First-principles data

Task: estimate the isotropic Eliashberg theory in PBEsol result for HfGeSe [P4/nmm, no. 129].
Answer: T_c (isotropic Migdal–Eliashberg) 0.0 K

Q: What does an independent-particle absorption spectrum (r²SCAN+rVV10, shifted to HSE06's gap) give for Be₇P₂Se₄ [P6₃/mmc, no. 194]?
A: The electronic contribution to the relative permittivity at the independent-particle level is 6.51, the zero-frequency birefringence at the independent-particle level is 0.010, the long-wavelength refractive index (IPA) is 2.55, the spread of the absorption onset energy E_onset between polarisations is 0.12 eV and the theoretical optical absorption edge minus bandgap is 1.50 eV.

Task: estimate the HSE06 result for BeGeN2 [P-4m2].
Answer: theoretical E_g (direct) 4.36 eV
In experiments on BeGeN2 (Pmc21), the band gap is 4.9 eV (powder, diffuse reflectance).

Task: estimate the r²SCAN+rVV10 result for Cs₂OsO₂F₄ [I4/mmm, no. 139].
Answer: theoretical E_g (direct) 1.60 eV

Task: estimate the DD-r²SCANH with spin-orbit coupling result for BaSrO2 [R-3m].
Answer: theoretical bandgap energy 5.05 eV

Task: estimate the r2SCAN result for LaMgSi₂ [Cmmm, no. 65].
Answer: magnetization M 0.00 μ_B/atom

Task: estimate the r²SCAN, for the best-conducting or the mean polarisation result for LiCa₃Al₈ [P4̄m2, no. 115].
Answer: lowest plasmon energy ħω_p (highest-conductivity or averaged polarization) 13.35 eV

Q: What does PBEsol, harmonic give for ThAu2Al2 [I4/mmm] (element: Au)?
A: The PBEsol rms displacement of Au along one axis at 298 K is 0.091 Å.

Task: estimate the phonons alone in r²SCAN, at 300 K result for HfTiB4 [P6/mmm].
Answer: electron MFP at room temperature from r²SCAN 40.7 nm

Q: What does rev-vdW-DF2 give for RbIBr₂ [R3̄m, no. 166]?
A: The magnetization M is 0.00 μ_B/atom.

Task: estimate the r2SCAN result for NaCoZnH₆ [P3m1, no. 156].
Answer: theoretical bandgap energy 2.51 eV

Task: estimate the perturbation theory (r²SCAN) result for GeSb2I2 [R-3m] (temperature: 300, bands: hse06, carriers: holes, doping: 19).
Answer: clamped-ion permittivity ε_∞ used for AMSET transport calculations 10.0

Task: estimate the r²SCAN, harmonic result for HoMgO3 [Pnma] (element: O).
Answer: RMS displacement of O along one axis at 298 K (r2SCAN) 0.082 Å

Task: estimate the r²SCAN+rVV10 result for SnBrF [Pna2₁, no. 33].
Answer: volume 23.3 Å³ per atom

Task: estimate the linear response in PBEsol result for NiHg [Pm3̄m, no. 221].
Answer: electron-phonon mass enhancement parameter λ 0.20

Q: What does HSE06 give for Na₃BiO₄ [P2/c, no. 13]?
A: The theoretical E_g (direct) is 2.76 eV.
In the lab, it shows a band gap of 2.61 eV (monoclinic, powder).

Q: What does r2SCAN give for ilmenite-type LiAsO₃ [R3̄, no. 148]?
A: The magnetization M is 0.00 μ_B/atom.

Q: What does r2SCAN give for Sc₂Zr₁₂Ni₁₀Cu₄₁ [P6̄, no. 174]?
A: The lowest Drude plasma frequency in any crystal direction is 1.07 eV, the highest Drude plasma frequency along any direction is 1.51 eV, the ω_p (E ∥ a) is 1.07 eV, the b-axis plasma frequency is 1.07 eV, the c-axis plasma frequency is 1.51 eV and the root-mean-square band velocity at E_F is 1.24 10⁵ m/s.

Task: estimate the rev-vdW-DF2 result for PSCl [Cc, no. 9].
Answer: magnetization M 0.00 μ_B/atom

Task: estimate the optB86b-vdW result for Sr(OH)₂ [P3̄m1, no. 164].
Answer: magnetization M 0.00 μ_B/atom

Task: estimate the r²SCAN+rVV10 result for CaCu₂Si₂ [I4/mmm, no. 139].
Answer: magnetization M 0.00 μ_B/atom

Q: What does r2SCAN give for K₄Po₂Te [R3̄m, no. 166]?
A: The clamped-ion dielectric permittivity ε(∞) is 4.88.

Task: estimate the a learned potential, which relaxed it where DFT didn't result for Na₂AgSn [C2/m, no. 12].
Answer: V (MLIP-relaxed) 26.01 Å³ per atom, MLFF formation energy at the MLFF-optimized geometry -0.004 eV per atom and energy above the convex hull after relaxation with a machine-learned potential alone 159 meV atom⁻¹

Q: What does r²SCAN+D4 give for HfAsNBr₂ [P2₁/m, no. 11]?
A: The lowest zone-centre optical mode frequency is -37 cm-1 and the highest optical phonon frequency for q → 0 including the nonanalytic term is 672 cm-1.